Boltzmann equation in r²SCAN gives rock-salt CaO (space group Fm-3m) (temperature: 300) a mean lattice thermal conductivity in r2SCAN at 300 K of 28.29 W/(m K), a lattice thermal conductivity in its worst direction at 300 K by the Boltzmann equation in r2SCAN of 28.29 W/(m K), a ratio of the best direction's lattice thermal conductivity to the worst's at 300 K by the Boltzmann equation in r2SCAN of 1.00, a mean width of the phonons, as a share of their frequency, at 300 K by the Boltzmann equation in r2SCAN of 1.50 % and a share of the lattice thermal conductivity that is tunnelling between modes at 300 K by the Boltzmann equation in r2SCAN of 0.53 %. In experiments on it, the thermal conductivity is 30 W/(m K) (300 K).
r2SCAN meta-GGA gives Ca3Gd2Bi3 (space group P6_3/mcm) a magnetic moment of 2.12 μB per atom.